When an isolated sheet of SnS2 (biaxial in-plane strain ε = +0.75%) is calculated with DFT-PBEsol (remark: without LO-TO splitting), the highest Γ-point phonon frequency is 352 cm^-1.

When trigonal Ti5NbC3N3 (space group P3m1, #156) is calculated with MACE-MPA-0 (machine-learned potential) (remark: without LO-TO splitting), the highest Γ-point phonon frequency is 653 cm^-1.

We ran DFT-PBEsol on trigonal In6PAs5 (space group P3m1, #156) (remark: without LO-TO splitting) and found that its highest Γ-point phonon frequency is 306 cm^-1.

When ZnPb4Se4S4 (space group R3m) is calculated with PET-OMAD-S (machine-learned potential) (remark: without LO-TO splitting), the highest Γ-point phonon frequency is 294 cm^-1.

When monoclinic B4N3P (space group Cm, #8) is calculated with GFN1-xTB (tight binding) (remark: without LO-TO splitting), the highest Γ-point phonon frequency is 1053 cm^-1.

When rhombohedral S3MoO12 (space group R-3, #148) is calculated with PET-OMAD-S (machine-learned potential) (remark: without LO-TO splitting), the highest Γ-point phonon frequency is 949 cm^-1.

We ran PET-OMAD-S (machine-learned potential) on Cd2SeTe (space group R3m) (-1% biaxial strain in the (0001) plane) (remark: without LO-TO splitting) and found that its highest Γ-point phonon frequency is 176 cm^-1.

When hexagonal BiTeBr (space group P6_3mc, #186) (with the lattice vectors of BiTeCl) is calculated with r2SCAN+D3(BJ) (remark: without LO-TO splitting), the highest Γ-point phonon frequency is 173 cm^-1. Measurements on BiTeBr (ambient-pressure layered phase, BiTeI type, P3m1) find a highest zone-centre phonon of 152 cm⁻¹ (single crystal, 300 K, Raman spectroscopy).

When tetragonal ZrTaC2 (space group P4/mmm, #123) is calculated with DFT-r2SCAN (remark: without LO-TO splitting), the highest Γ-point phonon frequency is 620 cm^-1.

We ran PBE+D4 on InGaSeTe (space group R3m) (+1.5% biaxial strain in the (0001) plane) (remark: without LO-TO splitting) and found that its highest Γ-point phonon frequency is 246 cm^-1.

When orthorhombic TiMoCoAl (space group Pmmm, #47) (+3% equibiaxial strain in (010), other strain components zero) is calculated with EAM (force field) (remark: doubtful: it relaxed to a cell whose proportions differ from the given one's by over 8%; without LO-TO splitting), the highest Γ-point phonon frequency is 269 cm^-1.

When CdHgTe2 (space group P3m1) is calculated with DFT-PBE (remark: without LO-TO splitting), the highest Γ-point phonon frequency is 144 cm^-1.

We ran DFT-PBEsol on Ca2LaRuO6 (space group R-3) (remark: not the ground state; without LO-TO splitting) and found that its highest Γ-point phonon frequency is 695 cm^-1.

When rhombohedral SiC (space group R-3m, #166) (uniaxially strained by +1.6% along [11-20], zero transverse strain) is calculated with DFT-PBE (remark: without LO-TO splitting), the highest Γ-point phonon frequency is 863 cm^-1. Measurements on unstrained SiC (3-layer polytype, F-43m) find a highest zone-centre phonon of 795 cm⁻¹ (Raman).

We ran PBE+D3(BJ) on trigonal Se (space group P3221) (remark: without LO-TO splitting) and found that its highest Γ-point phonon frequency is 203 cm^-1. In experiments on Se (P3221), the highest zone-centre phonon is 233 cm⁻¹ (trigonal, vibrational spectroscopy).

We ran DFT-PBEsol on alpha-GeTe (space group R3m, #160) (remark: without LO-TO splitting) and found that its highest Γ-point phonon frequency is 122 cm^-1. When it is measured, the highest zone-centre phonon is 127 cm⁻¹ (rhombohedral ferroelectric, Raman scattering).